Simulation summary

InGa5As6 (P3m1) was studied in B3LYP, where its calculated smallest direct gap equals 1.091 eV. LaLiSTe (R-3m) was studied in HSE06, where its calculated smallest direct gap equals 3.319 eV. AgAlSiSe4 (I-4) (+1% uniaxial strain along [001]) was studied in r2SCAN, where its calculated smallest direct gap equals 2.712 eV. Within r2SCAN, SrAu2GeS2Se2 (C2) is found to have a calculated smallest direct gap of 1.448 eV. Within GLLB-SC, wurtzite MgTe (at 3 GPa) is found to have a calculated smallest direct gap of 4.888 eV. Experiment gives MgTe (β, wurtzite, P63mc) at ambient pressure a band gap of 3.49 eV (direct). Within r2SCAN+rVV10, HfZr4S10 (C2/m) is found to have a calculated smallest direct gap of 1.313 eV. Within DD-RSH-CAM, ScBi2SbS6 (P1) (+2.4% uniaxial strain along [001]) is found to have a calculated smallest direct gap of 2.581 eV. Mg4SnSe2Te3 (R3m) (+2% biaxial strain in the (0001) plane, other dimensions held) was studied in HISS+SOC, where its calculated smallest direct gap equals 1.628 eV, its strain energy Es equals 7.693 meV per atom and its avg. in-plane stress (+ = tension) equals 2.362 GPa. Within M06-SX, ZrHf2S2Se4 (P3m1) is found to have a calculated smallest direct gap of 2.083 eV. RbMgP (P4/nmm) (on the lattice of KMgP) was studied in M05, where its calculated smallest direct gap equals 3.495 eV. Within DD-r2SCANH+SOC, tetradymite (Bi2Te2S) (R-3m) (-1% uniaxial strain along [11-20]) is found to have a calculated smallest direct gap of 0.228 eV. When unstrained Bi2Te2S (R-3m) is measured, the band gap is 0.22 eV (polycrystal, from the Seebeck coefficient against temperature). Within DD-r2SCANH, LaSF (Pnma) is found to have a calculated smallest direct gap of 4.880 eV. In experiments on LaSF (P4/nmm), the optical gap is 2.8 eV (at an unstated temperature).